Calculated properties

EAM (force field) gives monoclinic Al5Co (P2/m) a volume of 15.6 Å³ per atom. DFT (PBEsol) gives InAlP2 (P3m1) a volume of 22.8 Å³ per atom. r2SCAN meta-GGA predicts that tetragonal PtRuHfSi2 (I-4m2) has a volume of 15.4 Å³ per atom. Experimentally, unstrained SiC (P63mc) has a volume of 10.34 Å³/atom (diffraction). PET-OMat-S+D3(BJ) (machine-learned potential) gives 2H-silicon carbide (P6_3mc) ((10-10) biaxial strain, ε = +0.5%) a volume of 10.4 Å³ per atom. GFN1-xTB (tight binding) gives tetragonal B2NAs (P-4m2) (under 3 GPa pressure) a volume of 9.4 Å³ per atom. MACE-MPA-0 (machine-learned potential) gives VSc (Pm-3m) (remark: not the ground state) a volume of 19.5 Å³ per atom. DFT (PBEsol) predicts that NaTl-type CdLi has a volume of 18.1 Å³ per atom. DFT-LDA gives B2 cobalt aluminide (Pm-3m) a volume of 10.8 Å³ per atom.